With r²SCAN+rVV10, we obtain for rhombohedral SbScSe3 (R3m) a lattice thermal conductivity along the a axis at 300 K from the Boltzmann transport equation with r2SCAN of 3.93 W/m-K, a κL along b at 300 K (r2SCAN, phonon BTE) of 3.93 W/m-K, a κL,c(300 K) from DFT (r2SCAN) + phonon BTE of 1.35 W/m-K, a MFP below which phonons contribute 50% of κ_lat at 300 K (r²SCAN, BTE) of 40.7 nm, a directionally averaged lattice thermal conductivity κl at 300 K for a monoisotopic composition (Peierls–Boltzmann equation, r2SCAN) of 3.09 W/m-K and a τ_4ph⁻¹/τ_tot⁻¹ for heat-carrying modes (r2SCAN-BTE, T = 300 K) of 5.9 %.

Calculations on tetragonal CuOScSe (P4/nmm) (temperature: 600, bands: hse06, carriers: holes, doping: 21) with AMSET (r²SCAN's bands fitted to HSE06's, with spin-orbit coupling) yield a p-type carrier mobility at 600 K computed with AMSET of 7 cm²/(V s), an AMSET-calculated p-type mobility at 600 K along the axis with the second-highest mobility of 10 cm²/(V s), a POP share of the total hole scattering rate at 600 K (pure crystal) of 96 %, a hole POP scattering rate at 600 K (undoped crystal) of 317.8 per ps, an AMSET-calculated drift mobility μp at a hole density of 10²¹ cm⁻³ and 600 K of 24 cm²/(V s) and a σ (AMSET, p = 10²¹ cm⁻³, T = 600 K) of 3776 S/cm.

With r²SCAN, we obtain for tetragonal BeCaF4 (I41/a) a total magnetic moment per atom of 0.0 μ_B/atom.

With r²SCAN, we obtain for Be2PdSe2S (P-4m2) a formation energy of -0.8 eV/atom.

Calculations on tetragonal Ag2SiTe4Zn (I-4) (temperature: 300) with r²SCAN+rVV10 yield a lattice thermal conductivity along the most conductive direction at 300 K (BTE, r2SCAN) of 1.05 W/m-K, a directionally averaged lattice thermal conductivity κl at 300 K for a monoisotopic composition (Peierls–Boltzmann equation, r2SCAN) of 1.04 W/m-K, a τ_4ph⁻¹/τ_tot⁻¹ for heat-carrying modes (r2SCAN-BTE, T = 300 K) of 26.6 %, a MFP below which phonons contribute 50% of κ_lat at 300 K (r²SCAN, BTE) of 39.2 nm, a lattice thermal conductivity along the a axis at 300 K from the Boltzmann transport equation with r2SCAN of 1.05 W/m-K and a κL along b at 300 K (r2SCAN, phonon BTE) of 1.05 W/m-K.

Calculations on monoclinic GeHg2Te4 (Pc) with QSGW yield a calculated electronic band gap of 1.1 eV. Measurements on GeHg2Te4 (I-4) find a band gap of 0.4 eV (polycrystal, Goldsmid-Sharp estimate from the measured Seebeck maximum).

With r²SCAN, we obtain for rhombohedral BNaO2 (R-3c) a shear modulus μ of 23 GPa and a Young's modulus of 60 GPa.

Calculations on orthorhombic O4TaW (Cmmm) with r²SCAN+U yield a compression modulus of 235 GPa.

With a learned potential, harmonic, on a structure that the potential relaxed and DFT didn't, we obtain for BSF7 (R3) a MLIP-predicted lowest ω_opt(Γ) (< 0 if imaginary) of 53 cm^-1, a MLIP highest zone-center phonon frequency without the non-analytical correction of 1182 cm^-1, a minimum phonon frequency over cell-doubling q-points with a machine-learned interatomic potential (negative values denote imaginary frequencies) of 10 cm^-1, a MLIP minimum phonon frequency ω_min (negative if imaginary, otherwise 0) of 0 cm^-1, a maximum phonon frequency (machine-learning potential) of 1234 cm^-1 and a ⟨ωph⟩ (ML potential) of 437 cm^-1.

With r²SCAN, we obtain for Ca3Ta2N4 (P-3m1) a calculated density of 7.02 g/cm³, an energy relative to the most stable decomposition products of 118 meV/atom, a cohesive energy of the solid of 5.80 eV/atom and a DOS at the Fermi level of 0.42 per eV per atom.

Calculations on tetragonal CaGeN2 (I-42d) with r²SCAN yield an atomic volume of 13 A^3/atom.

With r²SCAN+rVV10, we obtain for the (0001) surface of ZnAl2B6 (P6/mmm) (remark: perhaps lowered by a distortion) a specific surface energy of 1.4 J/m².

Calculations on RbPrSe4 (P4/nbm) with HSE06 (remark: 4f levels left out) yield a calculated electronic band gap of 1.4 eV.

With r²SCAN+U, we obtain for TiWO5 (P4/n) a static εr of 20.

With r²SCAN+rVV10, we obtain for the (11-20) surface of Ag5Br2Cl4 (R-3m) a specific surface energy of 0.3 J/m².

Calculations on RbBaTiTaO6 (P3m1) with r²SCAN yield an atomic volume of 14 A^3/atom.

With rev-vdW-DF2, we obtain for orthorhombic HRu2Ta (Immm) a calculated density of 13.56 g/cm³ and a DOS at the Fermi level of 1.079 per eV per atom.

With r²SCAN, we obtain for rhombohedral BaO2Sr (R-3m) an atomic volume of 19 A^3/atom.

Calculations on monoclinic CsHf4Ni4Te10Y (Cm) (temperature: 300) with HSE06 yield a κL along the highest-κL direction (BTE, HSE06, 300 K) of 1.66 W/m-K, an isotropic average of κl at 300 K in the absence of isotopic disorder (HSE06 Boltzmann transport calculation) of 1.01 W/m-K, a 4ph share of the total scattering rate of heat-carrying phonons at 300 K (HSE06 phonon BTE) of 10.7 %, a HSE06 BTE mean free path Λ50 at 50% thermal conductivity accumulation at 300 K of 29.0 nm, a lattice thermal conductivity along the a axis at 300 K from the Boltzmann transport equation with HSE06 of 1.66 W/m-K and a lattice contribution to the thermal conductivity along b at 300 K (Boltzmann transport, HSE06 hybrid functional) of 1.26 W/m-K.

With perturbation theory (r²SCAN), we obtain for monoclinic GaInK2Sn4 (P21) an electronic relative permittivity εel provided to AMSET of 19.8.

With r²SCAN, we obtain for TiTa (P4/nmm) a compression modulus of 137 GPa.

Calculations on orthorhombic Sb2Zn (Pbca) with r²SCAN yield a formation energy of -0.1 eV/atom.

With r²SCAN, we obtain for tetragonal Mn2Pd9Sc (P4/mmm) a formation energy of -0.5 eV/atom.

With r²SCAN+rVV10, we obtain for InPSe2S2 (C2) a calculated density of 3.93 g/cm³, an energy relative to the most stable decomposition products of 26 meV/atom and a cohesive energy of the solid of 3.37 eV/atom.